DFT results

Calculations on Cs₂Rb₄Au₆Sb₃As (space group #6) with N12 yield a volume of 33.4 Å³/atom.
With OFR2, we obtain for Sn₂HgBi₂ (001) (space group #2) (23.0 Å film) (remark: doubtful) a density of states within about 0.2 eV of the Fermi level of 0.527 states/eV per atom.
Calculations on KHgTlTe (space group #216) with hybrid DFT (HSE06) yield an energy of formation of -0.53 eV/atom.
As measured, NaHF2 (R-3m) has a = 3.468, c = 13.76 Å (CsCl2I type, 298 K). With DFT (r2SCAN), we obtain for sodium acid fluoride (NaHF₂) (space group #166) a lattice constant c of 13.74 Å.
With r2SCAN+D3(BJ), we obtain for RbPS₃ (110) (space group #71) (5.4 Å film) an electron affinity of 3.04 eV.
With revTPSS, we obtain for HfSnTaSe₆ (space group #146) a density of states within about 0.4 eV of the Fermi level of 0.255 states/eV per atom.
Calculations on the neutral indium self-interstitial (Inᵢ) in InGa₃Al₂P₆ (space group #5) (36-atom cell, from the pure elements) with DFT (PBEsol) yield a defect formation energy of 3.68 eV.
Calculations on Fe6Ga2B (space group P31m) with DFT (PBEsol) yield a density of states within about 0.4 eV of the Fermi level of 0.746 states/eV per atom, a spin polarisation near the Fermi level of -31.21 % and a largest spin moment on one atom of 2.313 μB.
In experiments on undoped AgAlO2 (Pna21), the band gap is 2.95 eV (powder). With r2SCAN+D3(BJ)-ATM, we obtain for a sulfur dopant on an oxygen site (S_O) (3-fold site) in orthorhombic silver aluminium oxide (1 in 16) a theoretical widest gap near the Fermi level of 0.946 eV and a theoretical gap between filled and empty levels of 0.946 eV.
Calculations on Sc₃Zr (110) (space group #123) (4.5 Å film) with vdW-DF2 yield a density of states within about 0.2 eV of the Fermi level of 2.206 states/eV per atom.
With r2SCAN+rVV10, we obtain for V substituting for W in WMoSe2Te2 (space group P-3m1) (1 in 6) a lattice constant a of 3.419 Å, a lattice constant c of 27.22 Å, a mean distance from the doped site to its 6 nearest neighbours of 2.513 Å and a change in volume per atom of -0.336 %.
Calculations on a neutral O vacancy (site 1 of 3) in Ti2N2O (space group P1) (30-atom cell, from the pure elements) with MACE-MPA-0+D3(BJ) (machine-learned potential) yield a defect formation energy of 4.03 eV.
Calculations on Nb₂Cr₆Sn (space group #71) with DFT (r2SCAN) (remark: doubtful: the reference from which the result counts may be unsound) yield an energy of formation of 0.31 eV/atom.
With rVV10, we obtain for a neutral missing tellurium atom (v_Te) in PuNTe (space group #129) (24-atom cell) a density of states within about 0.4 eV of the Fermi level of 1.492 states/eV per atom, a spin polarisation near the Fermi level of 66.42 %, a net spin moment of the cell of 29.96 μB and a largest spin moment on one atom of 3.723 μB.
With hybrid DFT (HSE06), we obtain for a neutral tellurium-on-antimony antisite (Te_Sb) in SbTe₅ (space group #10) (48-atom cell) a density of states within about 0.4 eV of the Fermi level of 0.314 states/eV per atom.
Calculations on Sc₂HfP₂ (space group #127) with N12-SX yield a density of states within about 0.4 eV of the Fermi level of 0.508 states/eV per atom.
Calculations on CaRuCoSi₂ (100) (space group #119) (8.0 Å film) with WC yield a work function of 3.95 eV.
With DFT (r2SCAN), we obtain for BaSrZr₂As₄O₁₆ (space group #12) (remark: doubtful) a hole mass (harmonic mean over directions) of 4.132 m_e.
With DFT (r2SCAN), we obtain for RuIr₂Co (110) (space group #123) (3.8 Å film) (remark: doubtful: the cells may be in different spin or electronic states, so their differences needn't come from the stated change) a net moment of 0.95 μB/atom.
With DFT (r2SCAN), we obtain for scheelite lutetium lithium fluoride a volume of 11.4 Å³/atom.
Calculations on AuAl₈ (space group #139) with SevenNet-l3i5 (machine-learned potential) yield a volume of 16.7 Å³/atom.
Calculations on a neutral missing zinc atom (v_Zn) (site 2 of 6) in ordered ZnS₀.₅Se₀.₅ (space group #6) (24-atom cell) with MS0 yield a theoretical widest gap near the Fermi level of 2.267 eV and a theoretical gap between filled and empty levels of 0.000 eV.
With HSE03, we obtain for Sc₃Pd₄Ag (space group #166) a density of states within about 0.4 eV of the Fermi level of 0.498 states/eV per atom.
Calculations on ZrNb₂MoS₈ (space group #25) with rVV10 (remark: doubtful: two programs disagree under rVV10) yield a net moment of 0.08 μB/atom.